First-principles data

Task: estimate the PET-MAD-S 1.6 (machine-learned potential) result for Ta2CGe (space group R-3m).
Answer: bulk modulus 165 GPa

Q: What does EAM (force field) give for CoPt2Ni (space group R-3m)?
A: The bulk modulus is 222 GPa.

Q: What does r2SCAN meta-GGA give for MoSiAs (space group P4/nmm)?
A: The bulk modulus is 168 GPa.

Q: What does PET-OMat-S (machine-learned potential) give for NbTaSi2 (space group P4/mmm) (on the lattice of HfTaSi2)?
A: The bulk modulus is 132 GPa.

In the lab, Pt (Fm-3m) shows a bulk modulus of 278.3 GPa (fcc).
Q: What does AM05 give for Pt (space group Fm-3m)?
A: The bulk modulus is 293 GPa.

Q: What does r2SCAN meta-GGA give for L21 TiCo2Sn?
A: The bulk modulus is 172 GPa.

Q: What does GFN1-xTB (tight binding) give for Ga2Al2NP3 (space group Cm)?
A: The bulk modulus is 73 GPa.

In the lab, GeSe (Pnma) shows a bulk modulus of 37.9 GPa.
Task: estimate the DFT (PBE) result for rhombohedral GeSe.
Answer: bulk modulus 36 GPa